YbRhSn (P-62m): theory against experiment

Volume
- calculated, r²SCAN+rVV10: 20.47 Å³/atom
- calculated, r²SCAN: 20.78 Å³/atom
- expt.: 20.01 Å³/atom (diffraction)